{"formula": "Bi1 Cu1 Yb1", "sg": "P63mc, No. 186", "xc": "r²SCAN+D4", "volume [A^3/atom]": 22.8}
{"formula": "Hf2Pd2Au", "sg": "Cmcm", "xc": "PBEsol", "volume [A^3/atom]": 17.5}
{"formula": "MgTe (magnesium telluride)", "sg": "Fm-3m, No. 225", "xc": "r2SCAN", "volume [A^3/atom]": 26.3, "experimental value": "MgTe (P63mc): volume 33.00 Å³/atom (diffraction)"}
{"formula": "Cd1 S2 Se3 Zn4", "sg": "Imm2, No. 44", "xc": "r2SCAN", "volume [A^3/atom]": 22.5}